Computed values

According to rVV10, Ag2ZrCl6 (R-3) has an incompressibility of 24 GPa.
According to r2SCAN, Ge5C (P-3m1, trigonal) has a volume of 19.1 Å3/atom.
At the PET-OMat-S+D3(BJ) (machine-learned potential) level, Ba3InN3 (P63/m, hexagonal) shows a ΔHf of -0.46 eV per atom.
Experimentally, unstrained InN (P63mc) has a volume of 15.39 Å³/atom (diffraction). According to LDA, InN (F-43m, cubic) (uniaxially strained by +2% along [110]) has a volume of 15.2 Å3/atom.
According to r2SCAN+rVV10, Sr3Sc2O6 (I4/mmm, tetragonal) (+2.4% biaxial strain in (001), no Poisson relaxation) has a strain energy of 14.79 meV/atom and a mean biaxial stress (tension positive) of 6.271 GPa.
At the r2SCAN level, PtAuAl4 (P4/mmm, tetragonal) (remark: doubtful: the cell and its end members may not have kept one structure) shows an E_mix (ref. AuAl2 and PtAl2, both Fm-3m) of 1.380 meV/atom.
At the PBEsol level, BaInSnH (P3m1, trigonal) (remark: without LO-TO splitting) shows a highest-frequency Γ mode without LO–TO splitting of 1023 cm-1.
Experiment gives AgAlO2 (Pna21) a volume of 12.73 Å³/atom (diffraction). According to PET-OMat-S (machine-learned potential), AgAlO2 (Pna21) has a volume of 13.2 Å3/atom.
According to Stillinger-Weber (force field), Cd4ZnSTe4 (R3m, rhombohedral) (-1.5% biaxial strain in (11-20), no Poisson relaxation) has a lowest ω_opt(Γ) (< 0 if imaginary) of 32.35 cm-1.
At the PBEsol level, Ta2NbWO6 (R3, rhombohedral) (remark: doubtful: the cell and its end members may not have kept one structure) shows an E_mix (ref. Nb3WO6 and Ta3WO6, both R3) of -6.419 meV/atom.
According to PBEsol, TiVGe (Pmm2, orthorhombic) has a ρ(300 K) of 25.8 uOhm cm.
According to PET-OMat-S (machine-learned potential), GaAlSb2 (R3m) has a ΔHf of -0.14 eV per atom.